compound  symmetry  system  lab value  theory  computed band gap [eV]
CdMn2Br6  C2/m  sheet, 1 layer  -  HSE06 hybrid DFT  4.21
tetragonal Li2O(101)  P42/mnm, No. 136  10.0 Å film  bulk Li2O (Fm-3m): band gap 8.0 eV  r2SCAN+D4  3.36